Computed values

With derived from the RPA on the spins' coupling (on r²SCAN+U's orbitals), we obtain for Mn3Fe9O16 (P2) an unsigned energy separation between parallel spin alignment and the most energetically favourable other spin arrangement (RPA) of 241 meV per magnetic atom.

With r²SCAN, we obtain for SnGa2Fe (P4/mmm, #123) (remark: the magnetic order is undecided) a largest site-resolved magnetic moment of 2.72 μB, a μ0M of 0.38 T, an absolute spin polarisation at the Fermi level of 6 % and an energy by which FM order is favored over the best competing order of 1 meV per magnetic atom.

Calculations on the (11-20) surface of Mn3Co2 (R-3m) with r²SCAN yield an E_surf of 2.19 J m⁻².

Calculations on ScIrH3 (P-3m1) with r²SCAN (remark: the crystal is unstable) yield an average H2 desorption energy for complete release of 0.17 eV per molecule.

With r²SCAN, we obtain for Ti5Ge (C2/m) (no spin) a formation enthalpy of -0.27 eV/atom.

With r²SCAN, we obtain for TaZr2Co2N5 (Cm, #8) a volume per atom of 11.1 Å^3/atom.

With r²SCAN+DMFT at 600 K with a fixed double counting, we obtain for Ru8CrV6Ti (Pm-3m, #221) (double counting: fixed, bands: r2scan, kelvin: 600) a share of the density of states projected onto magnetic ions at the poorer gap edge in dynamical mean-field theory (0 if there is no gap or a wide band sets it) of 0.00 %.

With r²SCAN, we obtain for the (10-17) surface plane of BaCd2As2O8 (R-3, #148) (remark: perhaps lowered by a distortion) an E_surf of 0.60 J m⁻².

Calculations on the (110) surface of Mo3Mn (P4/mmm) with r²SCAN yield an E_surf of 2.65 J m⁻².

Calculations on Mg2O (P2_1/m, #11) with r²SCAN yield a net magnetic moment μ of 0.00 Bohr magnetons per atom.

Calculations on Sc4ZrN2 (P-3m1) with r²SCAN yield a ρ_calc of 4.19 g/cm3, a ΔE vs. competing phases of 26 meV/atom, an energy of cohesion of 5.72 eV/atom and a DOS at the Fermi level of 0.50 per eV per atom.

Calculations on Al2MoTi3 (P-3m1, #164) with r²SCAN yield a G-modulus of 75.7 GPa and a Young's modulus E of 194 GPa.

Calculations on ZrBaSe3 (Pnma, #62) with r²SCANh yield a theoretical minimum direct band gap of 1.13 eV, a theoretical Eg^SOC of 1.07 eV, a ρ_calc of 5.55 g/cm3 and a ΔE vs. competing phases of -27 meV/atom.

Calculations on Co2MnAs2 (I4/mmm, #139) with r²SCAN+rVV10 yield a largest site-resolved magnetic moment of 3.71 μB, a μ0M of 0.00 T, an absolute spin polarisation at the Fermi level of 0.00 % and an energy by which FM order is favored over the best competing order of -91.2 meV per magnetic atom.

Calculations on ZrGe3 (Pmma) with r²SCAN yield a ρ_calc of 6.71 g/cm3, a ΔE vs. competing phases of 132 meV/atom, an energy of cohesion of 4.67 eV/atom and a DOS at the Fermi level of 0.31 per eV per atom.

With r²SCAN, we obtain for Fe4Co4PtGa (P4/mmm) a volume per atom of 12.0 Å^3/atom.

Calculations on TiSrBaF6 (P2_1/c, #14) with r²SCAN+U (remark: the magnetic order is undecided) yield a largest site-resolved magnetic moment of 1.35 μB, a μ0M of 0.17 T and an energy by which FM order is favored over the best competing order of 0.0 meV per magnetic atom.

Calculations on MnSiN2 (I-42d) with r²SCAN yield a largest site-resolved magnetic moment of 3.79 μB, a μ0M of 0.00 T and an energy by which FM order is favored over the best competing order of -351 meV per magnetic atom.

Calculations on W3SiN6 (P31m) with r²SCAN yield a ρ_calc of 10.25 g/cm3, a ΔE vs. competing phases of 16 meV/atom, an energy of cohesion of 6.45 eV/atom and a DOS at the Fermi level of 0.01 per eV per atom.

Calculations on Pd2CaSeO6 (P2_1/c, #14) with r²SCAN yield a theoretical bandgap of 0.00 eV.

Calculations on HfK5O3N (Pbca, #61) with the learned potential PET-MAD, at its own relaxed structure and not DFT's yield an equilibrium volume predicted by a machine-learned interatomic potential of 21.40 Å^3/atom, a ML-potential energy of formation for structures optimised with the same potential of -1.595 eV/atom and a MLIP energy above competing phases (MLIP-relaxed structures) of 95 meV/atom.

With HSE, we obtain for CuSiO3 (Pmma, #51) a theoretical minimum direct band gap of 4.57 eV, a ρ_calc of 3.65 g/cm3 and a ΔE vs. competing phases of 12 meV/atom. Experiment gives CuSiO3 (dehydrated dioptase, R-3) a band gap of 3.52 eV (powder, 300 K, UV-VIS reflectance).

Calculations on Zr2AlSe6 (P3m1, #156) with r²SCAN+rVV10 yield a formation enthalpy of -1.30 eV/atom.

With r²SCAN, we obtain for BaZr(BO3)2 (P21/m) a net magnetic moment μ of 0.00 Bohr magnetons per atom.

With HSE, we obtain for MoNbSr2O6 (I4/m, #87) a largest site-resolved magnetic moment of 1.51 μB, a μ0M of 0.00 T and an energy by which FM order is favored over the best competing order of -104 meV per magnetic atom.

With r²SCAN, we obtain for the (01-14) surface plane of AgCs3I2 (P-3m1, #164) an E_surf of 0.15 J m⁻².

Calculations on CrAs (P4/nmm, #129) with r²SCAN yield a formation enthalpy of -0.29 eV/atom.

With r²SCAN+rVV10, we obtain for ScNaGeS4 (Pnma, #62) a ρ_calc of 2.79 g/cm3, a ΔE vs. competing phases of 13 meV/atom and an energy of cohesion of 4.41 eV/atom.

With r²SCAN+U+rVV10, we obtain for Co(H2PO2)Cl·H2O (Pbca, #61) a formation enthalpy of -1.16 eV/atom.

Calculations on MoAl2Se4 (P6_3/mmc, #194) with r²SCAN+rVV10 yield a volume per atom of 22.2 Å^3/atom.

Calculations on Pd2Co6C (P4/mmm, #123) with r²SCAN yield a G-modulus of 75 GPa and a Young's modulus E of 200 GPa.

Calculations on PdCu2Sb2 (P63/mmc) with r²SCAN+rVV10 yield a formation enthalpy of -0.16 eV/atom.